{"compound": "RuV4TaO12", "space_group": "No. 65", "method": "PET-OMat-S (machine-learned potential)", "average volume per atom [Å³ per atom]": 10.8}
{"compound": "Mn6IrPt", "space_group": "P-6m2", "method": "PET-OMat-S (machine-learned potential)", "average volume per atom [Å³ per atom]": 11.7}
{"compound": "CoNi5Al6", "space_group": "P2/m", "system": "-1.6% biaxial strain in the (001) plane", "method": "PBE", "average volume per atom [Å³ per atom]": 11.9}
{"compound": "TaMo3", "space_group": "Cmmm", "method": "PBE", "average volume per atom [Å³ per atom]": 16.4}
{"compound": "rock-salt scandium monoselenide", "space_group": "No. 225", "system": "+1.6% strain applied along the [111] axis", "method": "MACE-MPA-0 (machine-learned potential)", "average volume per atom [Å³ per atom]": 20.4, "measured": "unstrained ScSe (Fm-3m): volume 20.09 Å³/atom (diffraction)"}
{"compound": "ordered Hf0.5Ti0.5OS", "space_group": "No. 65", "system": "pressurized to 4 GPa", "method": "PBEsol", "average volume per atom [Å³ per atom]": 14.8}
{"compound": "cubic nickel chromite", "system": "-2.25% strain applied along the [001] axis", "method": "PBEsol", "average volume per atom [Å³ per atom]": 9.9, "measured": "unstrained NiCr2O4 (Fd-3m): volume 10.24 Å³/atom (302 K, diffraction)"}
{"compound": "MnNi3Al2", "space_group": "No. 123", "method": "PBEsol", "average volume per atom [Å³ per atom]": 11.8}
{"compound": "Ga2AlN3", "space_group": "No. 8", "method": "PBE", "average volume per atom [Å³ per atom]": 11.5}
{"compound": "Mn3Fe5", "space_group": "No. 35", "system": "pressurized to 6 GPa", "method": "MEAM (force field)", "average volume per atom [Å³ per atom]": 11.5}
{"compound": "InSn", "space_group": "No. 67", "system": "under biaxial strain of -4.5% in the (100) plane", "method": "PBE", "average volume per atom [Å³ per atom]": 27.8}
{"compound": "potassium hexachlorotungstate(IV)", "space_group": "No. 225", "system": "pressurized to 1 GPa", "method": "PET-OMat-S (machine-learned potential)", "average volume per atom [Å³ per atom]": 26.6}
{"compound": "PtCo3Ge2Si2", "space_group": "No. 6", "system": "+2% strain applied along the [001] axis", "method": "r²SCAN", "average volume per atom [Å³ per atom]": 13.1}
{"compound": "fcc gold", "method": "PBE", "average volume per atom [Å³ per atom]": 17.9, "measured": "volume 16.88 Å³/atom (293 K, diffraction)"}
{"compound": "cinnabar-type mercuric telluride", "method": "r²SCAN", "average volume per atom [Å³ per atom]": 32.7, "measured": "HgTe (F-43m): volume 33.70 Å³/atom (diffraction)"}
{"compound": "fcc elemental silver", "method": "SCC-DFTB (tight binding)", "average volume per atom [Å³ per atom]": 19.3, "measured": "volume 17.06 Å³/atom (diffraction)"}